Ta4NbV2 intermetallic (Cmmm) by DFT-PBEsol → V/N 17 Å³/atom
AgScSSe (R-3m) by N12 → V/N 20 Å³/atom
Sc2AsO2 (I4/mmm) by DFT (LDA) → V/N 14 Å³/atom
zirconium titanium tantalum silicide ZrTiTa2Si2 (P4mm) by r2SCAN+SOC → V/N 17 Å³/atom
Pd3In intermetallic (Pm-3m), -0.75% biaxial strain in the (111) plane by r2SCAN+SOC → V/N 16 Å³/atom
VIr2Zn intermetallic (P4/mmm), at 8 GPa by r2SCAN+D3(BJ) → V/N 13 Å³/atom
GaSe2 (P-1) by DFT (LDA) → V/N 24 Å³/atom
indium monotelluride (R-3m), -2.4% biaxial strain in the (0001) plane by PET-OMAD-S+D3(BJ) (machine-learned potential) → V/N 32 Å³/atom [lab value: unstrained InTe (Fm-3m): volume 29.22 Å³/atom (diffraction)]
hydrogen (P63/mmc) by HSE06+D3 (remark: doubtful: two programs disagree under rVV10) → V/N 11 Å³/atom
LaPdTe (P-6m2) by DFT-HSE06 → V/N 25 Å³/atom
Hf2Ti3Pt (R-3m) by MS-B86bl → V/N 18 Å³/atom
ordered Pt2Si0.5Ge0.5 (Imma) by DFT-PBEsol → V/N 15 Å³/atom
iron monophosphide (Cmcm) by DFT-PBEsol → V/N 11 Å³/atom [lab value: FeP (Pna21): volume 11.65 Å³/atom (diffraction)]
Bi3AsSe6 (R3m), -1% biaxial strain in the (0001) plane by rVV10 → V/N 28 Å³/atom
CuPbBi intermetallic (F-43m) by DFT-PBEsol → V/N 25 Å³/atom
MgNiAgIn intermetallic (F-43m) by MACE-MPA-0 (machine-learned potential) → V/N 17 Å³/atom
cadmium lutetium nitride CdLu3N (Pm-3m) by MACE-MPA-0 (machine-learned potential) → V/N 21 Å³/atom
yttrium molybdenum tungsten oxide Y2MoWO8 (C2) by DFT-HSE06 → V/N 12 Å³/atom
hafnium niobium nitride HfNb2N (P4/nmm) by OFR2 → V/N 15 Å³/atom
SrZnO2 (R-3m) by r2SCAN+D3(BJ) → V/N 19 Å³/atom [lab value: SrZnO2 (Pnma): volume 13.90 Å³/atom (diffraction)]
ordered Cd0.75Zn0.25Se (P-4m2) by Stillinger-Weber (force field) → V/N 26 Å³/atom
ordered Mg0.5Hg0.5S (R-3m) by MACE-MPA-0 (machine-learned potential) → V/N 25 Å³/atom
CaAuMnSi2 (I-4m2) by HSE03 → V/N 19 Å³/atom
strontium copper germanide Sr2CuGe (Amm2) by DFT-PBEsol → V/N 28 Å³/atom
Cs2H2FBr3 (Fmm2) by optB88-vdW → V/N 29 Å³/atom
Zr2NbAg intermetallic (P4/mmm) by DFT-r2SCAN → V/N 20 Å³/atom
Al4InAs4Sb (I-4m2) by PET-MAD-S 1.6 (machine-learned potential) → V/N 25 Å³/atom
rhodium antimonide Rh3Sb (I4/mmm) by r2SCAN+rVV10 → V/N 15 Å³/atom
ordered Ge1.5Si1.5C (Pmm2), at 3 GPa by DFT-PBEsol → V/N 15 Å³/atom
MgSbO2F (P21/m), -2% uniaxial strain along [001] by r2SCAN+rVV10 → V/N 13 Å³/atom
A-type yttrium oxide, +0.8% biaxial strain in the (0001) plane by DFT-r2SCAN → V/N 14 Å³/atom [lab value: unstrained Y2O3 (Ia-3): volume 15.07 Å³/atom (298 K, diffraction)]
Mg4CsP2As (P4/mmm) by DFT-r2SCAN → V/N 26 Å³/atom